Calculated properties

Hf5Nb2Te4 (#107) by DFT-PBE -> mean atomic volume 25.1 A^3/atom
AlRuCl7 (P-1) by r²SCAN+rVV10 -> mean atomic volume 23.9 A^3/atom
ZrNiAs (#62) by DFT (r2SCAN) -> mean atomic volume 15.3 A^3/atom
RbCrH3 (#194) by r²SCAN+rVV10 -> mean atomic volume 15.9 A^3/atom
LuPtSi (#62) by DFT-PBE -> mean atomic volume 18.0 A^3/atom
Pd9Se (#65) by DFT-PBE -> mean atomic volume 16.0 A^3/atom
Ag3BO3 (R32) by DFT (r2SCAN) -> mean atomic volume 13.4 A^3/atom [measured: volume 13.59 Å³/atom (diffraction)]
Sm2MnO4 (I4/mmm) by r²SCAN+U -> mean atomic volume 13.7 A^3/atom
WNiSi (#189) by DFT (r2SCAN) -> mean atomic volume 12.6 A^3/atom
ZnSb2Te4 (Fd-3m) by DFT (r2SCAN) -> mean atomic volume 33.4 A^3/atom
CaSm2S2F4 (#139) by DFT-PBE -> mean atomic volume 16.3 A^3/atom
AgLuF4 (#141) by r²SCAN+rVV10 -> mean atomic volume 13.5 A^3/atom
Al(N3)3 (#155) by DFT (r2SCAN) -> mean atomic volume 14.0 A^3/atom
Ba2TiNbO6 (#225) by DFT (r2SCAN) -> mean atomic volume 13.3 A^3/atom
Zr2N (#136) by r²SCAN+rVV10 -> mean atomic volume 16.0 A^3/atom
Th2Ni2In (#127) by DFT (r2SCAN) -> mean atomic volume 21.6 A^3/atom
Li2OsO4 (P-421m) by DFT (r2SCAN) -> mean atomic volume 9.2 A^3/atom
V2Mn4AlAs (#123) by DFT (r2SCAN) -> mean atomic volume 14.1 A^3/atom
Fe13Pt3 (#221) by DFT (r2SCAN) -> mean atomic volume 12.7 A^3/atom
CdSc2O4 (#227) by DFT-PBE -> mean atomic volume 13.3 A^3/atom
La2CdS2I4 (#166) by r²SCAN+rVV10 -> mean atomic volume 36.0 A^3/atom
AgScTe2 (#156) by r²SCAN+rVV10 -> mean atomic volume 28.8 A^3/atom
BaBe2TiO5 (R3m) by DFT (r2SCAN) -> mean atomic volume 10.7 A^3/atom
(P4S4)(NH3)2 (#1) by r²SCAN+D4 -> mean atomic volume 16.6 A^3/atom